zincblende BeSe by PBEsol → κ_l,avg (300 K) 110.7 W/m-K, isotropic average of the lattice thermal conductivity tensor at room temperature in the absence of isotopic disorder 271.9 W/m-K
zincblende BeS (F-43m, cubic) by PBEsol → κ_l,avg (300 K) 182.5 W/m-K, isotropic average of the lattice thermal conductivity tensor at room temperature in the absence of isotopic disorder 202.1 W/m-K
cubic AlAs, at 2 GPa by PBEsol → κ_l,avg (300 K) 75.12 W/m-K, isotropic average of the lattice thermal conductivity tensor at room temperature in the absence of isotopic disorder 75.12 W/m-K [experiment: AlAs (F-43m) at ambient pressure: thermal conductivity 0.8 W/(cm K) (300 K)]
alpha-AlF3 (R-3c, rhombohedral), biaxial ε_∥ = +1.5%, (0001) plane by PET-OMat-S (machine-learned potential) → κ_l,avg (300 K) 14.26 W/m-K, lattice contribution to the thermal conductivity normal to the c axis at room temperature 13.68 W/m-K, c-axis component of the lattice thermal conductivity tensor at room temperature 15.42 W/m-K, isotropic average of the lattice thermal conductivity tensor at room temperature in the absence of isotopic disorder 14.26 W/m-K [experiment: AlF3 (phase not stated): thermal conductivity 0.31 W/(m K) (cross-plane, 0.194-0.544 um film on sapphire)]
rocksalt PbSe by PBEsol → κ_l,avg (300 K) 1.895 W/m-K, isotropic average of the lattice thermal conductivity tensor at room temperature in the absence of isotopic disorder 1.905 W/m-K [experiment: thermal conductivity 1.7 W/(m K) (cubic, single crystal, 300 K)]
zincblende BeTe by PBEsol → κ_l,avg (300 K) 85.99 W/m-K, isotropic average of the lattice thermal conductivity tensor at room temperature in the absence of isotopic disorder 177.1 W/m-K
hexagonal Li3P, biaxial ε_∥ = -1%, (0001) plane by PBEsol (remark: doubtful) → κ_l,avg (300 K) 3.694 W/m-K, lattice contribution to the thermal conductivity normal to the c axis at room temperature 3.799 W/m-K, c-axis component of the lattice thermal conductivity tensor at room temperature 3.483 W/m-K, isotropic average of the lattice thermal conductivity tensor at room temperature in the absence of isotopic disorder 3.715 W/m-K
sphalerite-type CdSe, at 3 GPa by PET-OMat-S (machine-learned potential) → κ_l,avg (300 K) 8.139 W/m-K, isotropic average of the lattice thermal conductivity tensor at room temperature in the absence of isotopic disorder 8.431 W/m-K [experiment: CdSe (hexagonal, P63mc) at ambient pressure: thermal conductivity 0.09 W/(cm K)]
cubic Al4Sb3P (P-43m, cubic) by PET-OMat-S (machine-learned potential) → κ_l,avg (300 K) 30.28 W/m-K, isotropic average of the lattice thermal conductivity tensor at room temperature in the absence of isotopic disorder 31.23 W/m-K
antiperovskite Sr3NSb (Pm-3m, cubic) by PET-OMat-S (machine-learned potential) → κ_l,avg (300 K) 2.431 W/m-K, isotropic average of the lattice thermal conductivity tensor at room temperature in the absence of isotopic disorder 2.437 W/m-K
trigonal Zn2CaP2 (P-3m1, trigonal) by PET-MAD-S 1.6+D3(BJ) (machine-learned potential) → κ_l,avg (300 K) 7.395 W/m-K, lattice contribution to the thermal conductivity normal to the c axis at room temperature 8.103 W/m-K, c-axis component of the lattice thermal conductivity tensor at room temperature 5.979 W/m-K, isotropic average of the lattice thermal conductivity tensor at room temperature in the absence of isotopic disorder 7.716 W/m-K [experiment: thermal conductivity 3.3 W/(m K) (295 K, experimental lattice thermal conductivity)]
tetragonal Ge2Si (I41/amd, tetragonal), biaxial ε_∥ = +3%, (001) plane by PET-OMAD-S (machine-learned potential) → κ_l,avg (300 K) 43.00 W/m-K, lattice contribution to the thermal conductivity normal to the c axis at room temperature 50.12 W/m-K, c-axis component of the lattice thermal conductivity tensor at room temperature 28.76 W/m-K, isotropic average of the lattice thermal conductivity tensor at room temperature in the absence of isotopic disorder 50.28 W/m-K
antifluorite Li2Se by PET-MAD-S 1.6 (machine-learned potential) → κ_l,avg (300 K) 11.32 W/m-K, isotropic average of the lattice thermal conductivity tensor at room temperature in the absence of isotopic disorder 12.38 W/m-K
zincblende GaAs by PET-OMat-S (machine-learned potential) → κ_l,avg (300 K) 31.44 W/m-K, isotropic average of the lattice thermal conductivity tensor at room temperature in the absence of isotopic disorder 32.06 W/m-K [experiment: thermal conductivity 45 W/(m K) (300 K)]
CuAu-ordered GaAlAs2 (P-4m2), -1.2% biaxial strain in the (110) plane by PET-MAD-S 1.6 (machine-learned potential) → κ_l,avg (300 K) 42.27 W/m-K, lattice contribution to the thermal conductivity normal to the c axis at room temperature 44.00 W/m-K, c-axis component of the lattice thermal conductivity tensor at room temperature 38.82 W/m-K, isotropic average of the lattice thermal conductivity tensor at room temperature in the absence of isotopic disorder 43.03 W/m-K [experiment: unstrained Al0.5Ga0.5As (alloy, F-43m): thermal conductivity 11 W/(m K) (alloy)]
rocksalt NaCl by PBEsol (remark: doubtful) → κ_l,avg (300 K) 5.221 W/m-K, isotropic average of the lattice thermal conductivity tensor at room temperature in the absence of isotopic disorder 5.321 W/m-K [experiment: thermal conductivity 6.5 W/(m K) (rocksalt, 300 K)]
rutile ZnF2 (P42/mnm, tetragonal), biaxial ε_∥ = +2%, (001) plane by PET-OMAD-S (machine-learned potential) → κ_l,avg (300 K) 6.373 W/m-K, lattice contribution to the thermal conductivity normal to the c axis at room temperature 5.426 W/m-K, c-axis component of the lattice thermal conductivity tensor at room temperature 8.268 W/m-K, isotropic average of the lattice thermal conductivity tensor at room temperature in the absence of isotopic disorder 6.432 W/m-K
β-cristobalite SiO2 (I-42d), +2% uniaxial strain along [001] by PBEsol (remark: doubtful) → κ_l,avg (300 K) 10.03 W/m-K, lattice contribution to the thermal conductivity normal to the c axis at room temperature 10.05 W/m-K, c-axis component of the lattice thermal conductivity tensor at room temperature 9.993 W/m-K, isotropic average of the lattice thermal conductivity tensor at room temperature in the absence of isotopic disorder 10.05 W/m-K [experiment: unstrained SiO2 (P3221): thermal conductivity 6.21 W/(m K) (in the basal plane, 300 K, TPRC recommended value from measurements); unstrained SiO2 (amorphous, fused silica): thermal conductivity 1.4 W/(m K) (bulk); unstrained SiO2 (α-quartz, P3121): thermal conductivity 10.4 W/(m K) (single crystal, along c, 300 K)]
rhombohedral GeSe (R3m, rhombohedral) by PET-OMAD-S (machine-learned potential) → κ_l,avg (300 K) 4.223 W/m-K, lattice contribution to the thermal conductivity normal to the c axis at room temperature 4.514 W/m-K, c-axis component of the lattice thermal conductivity tensor at room temperature 3.643 W/m-K, isotropic average of the lattice thermal conductivity tensor at room temperature in the absence of isotopic disorder 4.353 W/m-K [experiment: GeSe (Pnma): thermal conductivity 1.8 W/(m K) (polycrystal, 300 K), thermal conductivity 2.2 W/(m K) (polycrystal, 300 K), thermal conductivity 2.5 W/(m K) (300 K)]
cubic ZnS by PBEsol → κ_l,avg (300 K) 41.77 W/m-K, isotropic average of the lattice thermal conductivity tensor at room temperature in the absence of isotopic disorder 48.33 W/m-K [experiment: thermal conductivity 27 W/(m K) (cubic, 300 K)]
YNiSb (F-43m), -1.5% uniaxial strain along [001] by PET-OMat-S (machine-learned potential) → κ_l,avg (300 K) 8.475 W/m-K, lattice contribution to the thermal conductivity normal to the c axis at room temperature 8.110 W/m-K, c-axis component of the lattice thermal conductivity tensor at room temperature 9.207 W/m-K, isotropic average of the lattice thermal conductivity tensor at room temperature in the absence of isotopic disorder 8.706 W/m-K [experiment: unstrained YNiSb (F-43m): thermal conductivity 2.3 W/(m K) (300 K, lattice part)]
wurtzite ZnTe, ε_[0001] = +1.6%, uniaxial by PET-OMAD-S+D3(BJ) (machine-learned potential) → κ_l,avg (300 K) 17.90 W/m-K, lattice contribution to the thermal conductivity normal to the c axis at room temperature 17.29 W/m-K, c-axis component of the lattice thermal conductivity tensor at room temperature 19.14 W/m-K, isotropic average of the lattice thermal conductivity tensor at room temperature in the absence of isotopic disorder 18.69 W/m-K [experiment: unstrained ZnTe (F-43m): thermal conductivity 0.18 W/(cm K) (300 K, lattice part); unstrained ZnTe (cubic, F-43m): thermal conductivity 0.18 W/(cm K) (300 K)]
antifluorite Na2O, ε_[001] = -3%, uniaxial by PET-OMAD-S (machine-learned potential) → κ_l,avg (300 K) 7.802 W/m-K, lattice contribution to the thermal conductivity normal to the c axis at room temperature 7.989 W/m-K, c-axis component of the lattice thermal conductivity tensor at room temperature 7.427 W/m-K, isotropic average of the lattice thermal conductivity tensor at room temperature in the absence of isotopic disorder 7.803 W/m-K
delafossite GaCuO2 (R-3m, rhombohedral) by PET-OMAD-S (machine-learned potential) → κ_l,avg (300 K) 15.79 W/m-K, lattice contribution to the thermal conductivity normal to the c axis at room temperature 12.15 W/m-K, c-axis component of the lattice thermal conductivity tensor at room temperature 23.09 W/m-K, isotropic average of the lattice thermal conductivity tensor at room temperature in the absence of isotopic disorder 16.03 W/m-K
rock-salt BaTe (Fm-3m) by PBEsol → κ_l,avg (300 K) 7.978 W/m-K, isotropic average of the lattice thermal conductivity tensor at room temperature in the absence of isotopic disorder 8.199 W/m-K
dolomite MgCaC2O6 by PET-MAD-S 1.6 (machine-learned potential) → κ_l,avg (300 K) 7.016 W/m-K, lattice contribution to the thermal conductivity normal to the c axis at room temperature 7.385 W/m-K, c-axis component of the lattice thermal conductivity tensor at room temperature 6.279 W/m-K, isotropic average of the lattice thermal conductivity tensor at room temperature in the absence of isotopic disorder 7.063 W/m-K [experiment: thermal conductivity 5.5 W/(m K) (dolomite, polycrystal, 298 K, average over crystal orientations), thermal conductivity 4.7 W/(m K) (dolomite, single crystal, in the basal plane, 298 K), thermal conductivity 4.3 W/(m K) (dolomite, single crystal, along c, 298 K)]
orthorhombic BiLi6Sb (Pmmn, orthorhombic), superlattice with 2/2 periodicity by PBEsol → κ_l,avg (300 K) 1.651 W/m-K, isotropic average of the lattice thermal conductivity tensor at room temperature in the absence of isotopic disorder 1.659 W/m-K
wurtzite AlN (P63mc), at 4.5 GPa by PET-OMAD-S (machine-learned potential) → κ_l,avg (300 K) 342.4 W/m-K, lattice contribution to the thermal conductivity normal to the c axis at room temperature 355.8 W/m-K, c-axis component of the lattice thermal conductivity tensor at room temperature 315.6 W/m-K, isotropic average of the lattice thermal conductivity tensor at room temperature in the absence of isotopic disorder 342.9 W/m-K [experiment: AlN (P63mc) at ambient pressure: thermal conductivity 285 W/(m K) (295 K); AlN (wurtzite, P63mc) at ambient pressure: thermal conductivity 2.85 W/(cm K), or 285 W/(m K) (300 K, highest measured value), thermal conductivity 180 W/(m K) (ceramic)]
antifluorite Na2Se (Fm-3m, cubic) by PET-OMat-S (machine-learned potential) → κ_l,avg (300 K) 3.457 W/m-K, isotropic average of the lattice thermal conductivity tensor at room temperature in the absence of isotopic disorder 3.490 W/m-K
vacancy-ordered double perovskite SnCs2Cl6 (Fm-3m, cubic), at 4.5 GPa by PET-OMAD-S (machine-learned potential) → κ_l,avg (300 K) 1.341 W/m-K, isotropic average of the lattice thermal conductivity tensor at room temperature in the absence of isotopic disorder 1.351 W/m-K
loellingite FeAs2 by PET-OMAD-S (machine-learned potential) → κ_l,avg (300 K) 32.83 W/m-K, isotropic average of the lattice thermal conductivity tensor at room temperature in the absence of isotopic disorder 32.99 W/m-K
zinc-blende ZnSe (F-43m), at 1.5 GPa by PBEsol → κ_l,avg (300 K) 21.82 W/m-K, isotropic average of the lattice thermal conductivity tensor at room temperature in the absence of isotopic disorder 23.07 W/m-K [experiment: ZnSe (F-43m) at ambient pressure: thermal conductivity 0.2 W/(cm K)]